Crystal & Symmetry & System & Theory & Remark & Result & experiment \\
\hline
Ca2IrPtAl4 & Amm2 & - & r2SCAN meta-GGA & - & B$_{0}$ 64 GPa & - \\
CdCoAsO$_{5}$H & #62 & - & r²SCAN+U & - & V$_{zz}$(Cd) -17.0 ×10²¹ V/m²; EFG asymmetry (Cd) 0.50; V$_{zz}$(Co) 10.6 ×10²¹ V/m²; EFG asymmetry (Co) 0.21; Co quadrupolar coupling constant C$_{Q}$ (absolute value) 108 MHz; Co NQR frequency ν$_{NQR}$ (highest line) 23.0 MHz & - \\
intermetallic La$_{2}$Cu$_{4}$AgAl$_{3}$ & #115 & - & r2SCAN meta-GGA & - & interband contribution to ε$_{2}$ at 3 eV 7.6; interband contribution to ε$_{2}$ at 5 eV 7.7 & - \\
CuAs$_{2}$O$_{4}$ & #135 & - & r2SCAN meta-GGA & - & average Bader volume of Cu 9.3 Å^3; average Bader volume of As 20.2 Å^3; average Bader volume of O 13.7 Å^3 & - \\
Bi2ZnSe4 & C2/m & - & r²SCAN+SOC & - & r²SCAN energy gap with spin-orbit interaction 0.81 eV & - \\
ZnSe$_{3}$O$_{9}$ & #9 & - & r2SCAN meta-GGA & - & Pugh ratio (K/G) 3.07; longitudinal elastic wave velocity (v$_{l}$) 3.08 km s⁻¹; shear wave velocity 1.47 km s⁻¹; average speed of sound 1.65 km s⁻¹; Debye temp. 198 K; glass limit of κ$_{lat}$ 0.54 W/(m·K) & - \\
Pd12CuBi3 & P4/mmm & - & r2SCAN meta-GGA & - & Pd 4d PDOS at E$_{F}$ (states/eV/Pd atom) 0.44; Cu 3d PDOS at E$_{F}$ (states/eV/Cu atom) 0.19; Bi 6s PDOS at E$_{F}$ (states/eV/Bi atom) 0.027; Bi 6p PDOS at E$_{F}$ (states/eV/Bi atom) 0.23 & - \\
Y7Pt2Bi2 & Imm2 & - & r2SCAN meta-GGA & - & average Bader volume of Y 19.5 Å^3; average Bader volume of Pt 42.5 Å^3; average Bader volume of Bi 44.3 Å^3 & - \\
C26H24N2O4 & P-1 & - & r²SCAN+rVV10 & - & 24 component of the elastic stiffness tensor in Voigt notation 14.9 GPa; 25 component of the elastic stiffness tensor in Voigt notation 5.1 GPa; 26 component of the elastic stiffness tensor in Voigt notation 14.0 GPa; 34 component of the elastic stiffness tensor in Voigt notation 0.0 GPa; 35 component of the elastic stiffness tensor in Voigt notation 0.4 GPa; 36 component of the elastic stiffness tensor in Voigt notation 1.2 GPa & - \\
intermetallic Ca$_{3}$Pd$_{2}$Ag$_{4}$ & #12 & - & r2SCAN meta-GGA & - & V$_{zz}$(Pd) -6.69 ×10²¹ V/m²; EFG asymmetry (Pd) 0.90; Pd quadrupolar coupling constant C$_{Q}$ (absolute value) 107 MHz; Pd NQR frequency ν$_{NQR}$ (highest line) 28.7 MHz & - \\
CrDyTeO$_{6}$ & #163 & - & HSE06 hybrid DFT & 4f moments left out & maximum absolute site-projected moment within Cr spheres 2.45 μB & - \\
C$_{12}$H$_{14}$Cu$_{3}$I$_{3}$N$_{4}$S & #2 & - & r²SCAN+rVV10 & - & formation energy -0.07 eV per atom & - \\
MnGeO3 & C2/c & - & HSE06 hybrid DFT & - & maximum absolute site-projected moment within Mn spheres 4.24 μB & ordered moment 4.29 μB (for Mn, 4 K, neutron powder diffraction) \\
K$_{2}$NaCoN$_{6}$O$_{12}$ & #202 & - & r²SCAN+U & - & shear modulus 18.3 GPa; Young's modulus 45.9 GPa; Poisson's ratio 0.26; density 2.74 g cm⁻³; bulk modulus B 31.3 GPa; Ranganathan–Ostoja-Starzewski anisotropy index 0.01 & - \\
calcium silicide Ca$_{8}$Si$_{11}$ & #44 & - & r2SCAN meta-GGA & - & bare plasma frequency ω$_{pl}$ 2.09 eV; square root of the mean-square Fermi velocity 3.01 ×10⁵ m/s; ρ·λ 37.0 ×10⁻¹⁶ Ω m²; minimum plasma energy ħω_p 1.24 eV; largest intraband plasma frequency 2.56 eV; resistivity–mean free path product along the best axis 26.3 ×10⁻¹⁶ Ω m² & - \\
scandium hafnium tin nitride Sc$_{4}$Hf$_{2}$Sn$_{3}$N$_{3}$ & #15 & recoil-free γ-ray resonance absorption by tin-119 & r2SCAN meta-GGA & - & average isomer shift relative to CaSnO$_{3}$ or SnO$_{2}$ 2.07 mm/s & - \\
intermetallic YSc$_{4}$Al$_{2}$ & #166 & - & r2SCAN meta-GGA & - & V$_{zz}$(Y) 0.59 ×10²¹ V/m²; EFG asymmetry (Y) 0.00; V$_{zz}$(Al) 0.06 ×10²¹ V/m²; EFG asymmetry (Al) 0.00; Al quadrupolar coupling constant C$_{Q}$ (absolute value) 0.218 MHz; Al NQR frequency ν$_{NQR}$ (highest line) 0.066 MHz & - \\
intermetallic NiRh$_{2}$PtAl$_{4}$ & #166 & - & r2SCAN meta-GGA & - & d$_{NN}$(Ni–Al) 2.50 Å; d$_{NN}$(Rh–Al) 2.53 Å; d$_{NN}$(Pt–Al) 2.61 Å & - \\
intermetallic Ba$_{2}$Pd$_{2}$Al & #43 & - & r2SCAN meta-GGA & - & Ba 5p PDOS per atom integrated over occupied states 6.0; band center ε_5p − E$_{F}$ of occupied Ba states -13.95 eV; Pd 4d PDOS per atom integrated over occupied states 9.6; band center ε_4d − E$_{F}$ of occupied Pd states -2.91 eV; Al 3p PDOS per atom integrated over occupied states 2.6; band center ε_3p − E$_{F}$ of occupied Al states -1.86 eV & - \\
potassium indium aluminum chloride KInAl$_{2}$Cl$_{8}$ & #148 & - & r²SCAN+rVV10 & - & formation energy -1.83 eV per atom & - \\
Sc$_{3}$GeN & #63 & - & r2SCAN meta-GGA & - & Sc 3d PDOS at E$_{F}$ (states/eV/Sc atom) 0.87; Ge 4s PDOS at E$_{F}$ (states/eV/Ge atom) 0.013; Ge 4p PDOS at E$_{F}$ (states/eV/Ge atom) 0.17; N 2p PDOS at E$_{F}$ (states/eV/N atom) 0.033 & - \\
rubidium calcium fluoride Rb$_{3}$Ca$_{2}$F$_{7}$ & #139 & - & r2SCAN meta-GGA & - & V$_{zz}$(Ca) -0.141 ×10²¹ V/m²; EFG asymmetry (Ca) 0.00; Ca quadrupolar coupling constant C$_{Q}$ (absolute value) 0.139 MHz; Ca NQR frequency ν$_{NQR}$ (highest line) 0.030 MHz & - \\
Y3FeZn & C2/m & - & r2SCAN meta-GGA & - & 44 component of the elastic stiffness tensor in Voigt notation 21.1 GPa; 55 component of the elastic stiffness tensor in Voigt notation 16.4 GPa; 66 component of the elastic stiffness tensor in Voigt notation 21.0 GPa; 15 component of the elastic stiffness tensor in Voigt notation -9.7 GPa; 25 component of the elastic stiffness tensor in Voigt notation 1.4 GPa; 35 component of the elastic stiffness tensor in Voigt notation 0.0 GPa & - \\
barium lanthanum scandium selenide Ba$_{3}$La$_{3}$ScSe$_{8}$ & #166 & - & r²SCAN+rVV10 & - & computed VBM–CBM gap 0.00 eV & - \\